Calculated properties

r2SCAN+rVV10 predicts that hexagonal Cs3 I1 Pt1 (P-6m2) has a net magnetic moment μ of 0.0 Bohr magnetons per atom.

r2SCAN gives cubic Ag1 S2 Y1 (Fd-3m) a formation energy from the elements of -1.5 eV atom⁻¹.

r2SCAN+U predicts that triclinic Cr2 Cu1 O7 (P1) has a formation energy from the elements of -1.4 eV atom⁻¹.

PBE+U gives monoclinic Mg3 Mn2 O6 V1 (C2/m) a maximum local magnetic moment of 4.24 μB, a saturation magnetisation μ_0M_s of 0.00 T and an energy gain of the FM state over the most stable alternative spin configuration of -113 meV per magnetic atom.

r2SCAN gives monoclinic Ba1 Cr2 F7 (C2) a calculated energy band gap of 0.5 eV.

PBE gives monoclinic Al1 Li1 O4 Sr2 (P2$_{1}$/m) a mass per unit volume of 4.24 g/cm³, a formation energy with respect to competing phases of -2 meV/atom and a cohesive energy (E$_{coh}$) of 5.32 eV atom⁻¹.

PBE gives 8H-ZnS (P63mc) a mass per unit volume of 4.01 g/cm³, a formation energy with respect to competing phases of -542 meV/atom and a cohesive energy (E$_{coh}$) of 2.91 eV atom⁻¹. Experimentally, ZnS (wurtzite 2H, P63mc) has a density of 4.09 g/cm³ (X-ray density). Experimentally, ZnS (zinc blende, F-43m) has a cohesive energy of 609 kJ/mol.

r2SCAN predicts that rhombohedral Mn1 O3 V1 (R-3) has a mass per unit volume of 4.92 g/cm³ and a formation energy with respect to competing phases of 1 meV/atom.

r2SCAN predicts that tetragonal Mn1 P2 Sr2 (P4/nmm) has a maximum local magnetic moment of 3.83 μB, a saturation magnetisation μ_0M_s of 0.00 T, an abs(P(E$_{F}$)) of 0.0 % and an energy gain of the FM state over the most stable alternative spin configuration of -307 meV per magnetic atom.

r2SCAN+rVV10 predicts that tetragonal Ni2 Si2 Y1 (I4/mmm) has a net magnetic moment μ of 0.0 Bohr magnetons per atom.

r2SCAN gives hexagonal B2 Eu1 Ir3 (P6/mmm) a maximum local magnetic moment of 6.69 μB, a saturation magnetisation μ_0M_s of 0.97 T, an abs(P(E$_{F}$)) of 67 % and an energy gain of the FM state over the most stable alternative spin configuration of 9 meV per magnetic atom.

PBE gives rhombohedral Li2 Mo1 O4 (R3) a volume per atom of 18 Å3/atom. Experimentally, Li2 Mo1 O4 (R-3) has a volume of 13.49 Å³/atom (150 K, diffraction).

DD-r2SCANH with spin-orbit coupling predicts that orthorhombic Br6 Ca2 In1 Rb1 (Amm2) has a calculated energy band gap of 5.4 eV.

r2SCAN predicts that monoclinic Li14 N5 (C2) has a volume per atom of 12 Å3/atom.

HSE06 gives tetragonal ordered Mg$_{0.25}$Zn$_{0.75}$Se (I-42m) a formation energy from the elements of -1.0 eV atom⁻¹.

HSE06 predicts that Al4Sb3As (I-42m) has a calculated E$_{g}$^dir of 1.67 eV.